In experiments on AlGa2N3 (alloy, P63mc), the band gap is 4.09 eV (film, photoluminescence peak). With DFT (PBEsol), we obtain for orthorhombic AlGa2N3 (No. 71) (uniaxial strain ε = +0.5% along [001]) a computed min. direct gap of 1.304 eV.